Compound	Space group	Case	Theory	Remark	Result	experiment
Sn₄Cu	Ccce	-	MACE-MPA-0 (machine-learned potential)	-	lowest q = 0 optical phonon frequency ν_opt (minus sign if imaginary) 23.89 cm^-1	-
Zn₂SeTe	P3m1	-	PET-OMAD-S (machine-learned potential)	-	E_f -0.51 eV/atom	-
orthorhombic GeS	Pnma	sheet, 3 layers	PBEsol	-	calculated E_g (direct) 1.341 eV	bulk GeS (Pnma): smallest direct gap 1.7 eV (single crystal, 20 K, photoreflectance)
AlGaInAs₃	P3m1	(112̄0) slab, thickness t = 8.3 Å	HSE06	-	electron affinity (EA) 3.69 eV	-
cubic trivanadium silicide	-	Nb_{V}, 1 of 24 replaced	PBEsol	-	substitution energy 0.38 eV	-
zirconium nitride chloride (ZrNCl)	R3̄m	O_{Cl}, 1 of 8 replaced	LDA	doubtful: it includes the strain energy of another functional's geometry	substitution energy 0.97 eV	-
Ti₂ZrHfO₈	Imm2	-	PBEsol	doubtful: it includes the strain energy of another functional's geometry	E_f -3.27 eV/atom	-
NbZr₂TiO₈	Pmmm	-	PBEsol	-	calculated electronic band gap 0.00 eV	-